TaTi₂SiC₄ [P3m1, No. 156], under uniaxial strain of -2.4% in the [0001] direction | r²SCAN | average strain perpendicular to the loading direction 0.769 %
moncheite (PtTe₂), [11̄00], [112̄0] shear strain component = +2.25% | r²SCAN | softest optical mode frequency at q = 0 (negative if unstable) 107.5 cm⁻¹
Ag2CdSiS4 [I-42m] | PET-OMat-S (machine-learned potential) (remark: without LO-TO splitting) | maximum zone-center phonon frequency (no LO-TO splitting) 481 cm⁻¹
CaZnO2 [I41/amd] | rigid-ion Morse (force field) | softest optical mode frequency at q = 0 (negative if unstable) -151.3 cm⁻¹
Na₂ZnGeCl₆ [R3, No. 146] | r²SCAN | ΔHf -1.49 eV/atom
SnBiO₂Br [I4mm, No. 107] | TM | hole effective mass (harmonic mean over directions) 1.173 m_e
spinel MgIn₂O₄ | LAK (remark: doubtful: it includes the strain energy of another functional's geometry) | ΔHf -2.26 eV/atom
Ag₂Al [Cmcm, No. 63] | SevenNet-l3i5 (machine-learned potential) | cell volume per atom 17.1 Å3/atom
Ca₂ScS₃ [P3̄m1, No. 164], lattice fixed to that of Ca₂YS₃ | PBEsol (remark: without LO-TO splitting) | maximum zone-center phonon frequency (no LO-TO splitting) 293 cm⁻¹
Ti6AuTe2 [P-62m] | SCAN (remark: doubtful: the average over energy may be far from the value at the Fermi level itself, and can even change the other way) | average DOS within approximately ±0.2 eV of the Fermi level 0.596 states/eV per atom
LiCuAl₂S₄ [I4̄, No. 82] | DD-RSH-CAM | theoretical band gap Eg 4.53 eV
NaIn2GaCl4 [P2/m] | r²SCAN | average of the 6 shortest interatomic distances from the Cl site 3.059 angstrom
AgS [C2/m, No. 12] | AM05 | average DOS within approximately ±0.4 eV of the Fermi level 0.349 states/eV per atom
In₄CN₂O [I4̄2m, No. 121] | r²SCAN | cell volume per atom 16.1 Å3/atom
K₂AlGaTe₄ [I4̄2m, No. 121] | LDA | ΘD (elastic) 195.5 K
MgZn₄SeTe₄ [Imm2, No. 44] | PET-MAD-S 1.6+D3(BJ) (machine-learned potential) | ΔHf -0.70 eV/atom
Ti₅Pd [Cmmm, No. 65] | PBEsol (remark: without LO-TO splitting) | maximum zone-center phonon frequency (no LO-TO splitting) 274 cm⁻¹
CdGeAs₂ [C2, No. 5] | optB88-vdW | average DOS within approximately ±0.4 eV of the Fermi level 0.265 states/eV per atom
LuScAs₂O₈ [I4̄m2, No. 119] | PBEsol | Voigt–Reuss–Hill shear modulus 67.57 GPa | VRH Young's modulus 176.1 GPa | single-crystal elastic constant C11 253.6 GPa | single-crystal elastic constant C12 50.35 GPa | single-crystal elastic constant C13 105.2 GPa
ZrAuGa₂ [P4/mmm, No. 123] | PBEsol | bulk elastic modulus 130 GPa
CrAuSe₄ [P2/m, No. 10] | mBEEF | ΔHf -0.36 eV/atom
Au₂SnSb [R3̄m, No. 166] | WC (remark: doubtful: it includes the strain energy of another functional's geometry) | ΔHf -0.12 eV/atom
beta-CuCNS [P6₃mc, No. 186], [0001], [11̄00] shear strain component = +3.6% | PET-OMAD-S (machine-learned potential) | elastic strain energy 0.567 meV atom⁻¹ | τ 0.305 GPa
2H-WS2 [P63/mmc] | BEEF-vdW (remark: without LO-TO splitting) | maximum zone-center phonon frequency (no LO-TO splitting) 426 cm⁻¹ [experiment: highest zone-centre phonon = 438.3 cm⁻¹ (powder, 300 K, infrared reflectance)]
KRb₄CuO₂Se [P4/mmm, No. 123] | GW (G₀W₀@r2SCAN) | theoretical band gap Eg 2.22 eV
Li2GeSSe2 [Imm2] | LC-ωPBE | softest optical mode frequency at q = 0 (negative if unstable) 53.64 cm⁻¹
WMoRhPt [Pmmm, No. 47] | WC | average DOS within approximately ±0.2 eV of the Fermi level 0.699 states/eV per atom | average Fermi velocity 4.349 10⁵ m/s
Sc5YN6 [Pmmm] | r²SCAN (remark: doubtful) | electron effective mass m* 0.23 m_e
MgCd₂SeSTe [Cm, No. 8] | vdW-DF2 (remark: doubtful) | hole effective mass (harmonic mean over directions) 0.249 m_e
Hf₂Ir [P4/mmm, No. 123] | LDA+SOC (remark: doubtful: it includes the strain energy of another functional's geometry) | ΔHf -0.64 eV/atom
InGa₄As₂Sb₃ [R3m, No. 160], under uniaxial strain of -0.75% in the [0001] direction | r2SCAN+SOC | theoretical band gap Eg 0.00 eV
D022 TaPd₃, (001)-plane biaxial strain: +3% | PBEsol | softest optical mode frequency at q = 0 (negative if unstable) 114.1 cm⁻¹